DFT results

With optB88-vdW, we obtain for KGaSnSe4 (I222) an enthalpy of formation of -0.70 eV per atom. With DFT (PBEsol), we obtain for spinel silver molybdate an enthalpy of formation of -1.14 eV per atom. Experimentally, it has a formation enthalpy of -840.9 kJ/mol. Calculations on TiRh (No. 123) with RPBE yield an enthalpy of formation of -0.73 eV per atom. Experiment gives TiRh (phase not stated) a formation enthalpy of -143 kJ/mol (calorimetry at 1400 K, high-temperature mixing calorimetry). With RPBE, we obtain for K4Ge(P2S6)2 (No. 15) (remark: it relaxed far from the starting structure) an enthalpy of formation of -0.66 eV per atom. With r2SCAN+D3, we obtain for Cs2TlAgBr6 (No. 225) an enthalpy of formation of -1.22 eV per atom. With HSEsol, we obtain for Tl4Ta2S11 (No. 2) an enthalpy of formation of -0.63 eV per atom. With rev-vdW-DF2, we obtain for CeMoO4Cl (No. 7) an enthalpy of formation of -2.62 eV per atom. With optB86b-vdW, we obtain for TbN (Fm-3m) an enthalpy of formation of -1.88 eV per atom. When it is measured, the formation enthalpy is -350 kJ/mol, or -1.8 eV/atom (powder, 298 K, oxide melt solution calorimetry). With MS2, we obtain for Nd10OSe14 (No. 142) an enthalpy of formation of -2.10 eV per atom. Calculations on NaCl-type uranium nitride with optB88-vdW yield an enthalpy of formation of -1.53 eV per atom. Measurements on it find a formation enthalpy of -290 kJ/mol (298 K, recommended weighted average, calorimetry). With PET-OMATPES (a learned potential that was trained on r2SCAN), at its own relaxed structure and not DFT's, we obtain for MoI2 (Cmce) an enthalpy of formation of -0.47 eV per atom. As measured, MoI2 (Cmce) has a formation enthalpy of -105 kJ/mol. Calculations on rock-salt lithium bromide with MS2 yield an enthalpy of formation of -1.62 eV per atom. Experimentally, it has a formation enthalpy of -350 kJ/mol, or -1.81 eV/atom (cubic). With r2SCANh, we obtain for Ba2HgS5 (No. 62) an enthalpy of formation of -1.39 eV per atom. With r2SCAN0, we obtain for Cs2Hg3I8 (Cm) an enthalpy of formation of -0.91 eV per atom. With PET-OMat (a learned potential that was trained on PBE), at its own relaxed structure and not DFT's, we obtain for rock-salt silver bromide an enthalpy of formation of -0.33 eV per atom. When it is measured, the formation enthalpy is -100.4 kJ/mol (bromargyrite, 298 K). With LAK, we obtain for Cs2ZnSn3Se8 (P212121) an enthalpy of formation of -0.78 eV per atom. Calculations on Li2In2GeS6 (Cc) with r2SCAN0 yield an enthalpy of formation of -0.99 eV per atom. Calculations on MgAl2O4 spinel (Fd-3m) with HSE06 hybrid DFT yield an enthalpy of formation of -3.10 eV per atom. Experimentally, MgAl2O4 (Fd-3m) has a formation enthalpy of -2303.6 kJ/mol, or -3.4107 eV/atom (spinel, 298 K). With HSE06 hybrid DFT, we obtain for filled skutterudite CeFe4P12 an enthalpy of formation of -0.47 eV per atom. With r2SCANh, we obtain for cesium tin(IV) iodide (No. 225) an enthalpy of formation of -1.10 eV per atom. Calculations on manganese phosphorus triselenide (No. 148) with DFT-LDA yield an enthalpy of formation of -0.17 eV per atom. With r2SCAN+rVV10, we obtain for sodium sulfite (No. 147) an enthalpy of formation of -1.85 eV per atom. Experimentally, it has a formation enthalpy of -1123 kJ/mol (298.15 K). Calculations on AlB2-type niobium diboride (No. 191) with AM05 yield an enthalpy of formation of -0.81 eV per atom. In the lab, NbB2 (P6/mmm) shows a formation enthalpy of -60 kcal/mol (298 K). With r2SCANh, we obtain for Ba5(BO3)3F (No. 62) an enthalpy of formation of -3.16 eV per atom. With r2SCANh, we obtain for zinc-blende beryllium sulfide (No. 216) an enthalpy of formation of -1.25 eV per atom. As measured, BeS (F-43m) has a formation enthalpy of -56 kcal/mol (zincblende, 298.15 K, solution calorimetry). Calculations on brown phase BaNd2CuO5 with PBE0 yield an enthalpy of formation of -2.73 eV per atom. With PBE+D3, we obtain for FeB-type hafnium monosilicide an enthalpy of formation of -0.91 eV per atom. Experimentally, it has a formation enthalpy of -34 kcal/mol (298 K, listed as formation energy). With vdW-DF3-opt2, we obtain for pyrite-type ruthenium dioxide an enthalpy of formation of -1.18 eV per atom. Experimentally, RuO2 (tetragonal, P42/mnm) has a formation enthalpy of -306 kJ/mol (298 K). Calculations on laurite (ruthenium disulfide) with MACE-MPA-0 (a learned potential that was trained on PBE), at its own relaxed structure and not DFT's yield an enthalpy of formation of -0.55 eV per atom. In the lab, it shows a formation enthalpy of -48.1 kcal/mol, or -0.695 eV/atom (298 K). Calculations on full-Heusler Ni2HfSn (No. 225) with DFT (PBEsol) yield an enthalpy of formation of -0.53 eV per atom. With DFT (PBE), we obtain for stannite CZTSe an enthalpy of formation of -0.39 eV per atom. Experiment gives Cu2ZnSnSe4 (I-4) a formation enthalpy of -391.91 kJ/mol (298 K, calorimetry from elements). With r2SCANh, we obtain for Ca3Al2Si3O12 (Ia-3d) an enthalpy of formation of -3.34 eV per atom. Experimentally, it has a formation enthalpy of -6646.2 kJ/mol, or -3.4442 eV/atom (grossular, 298 K).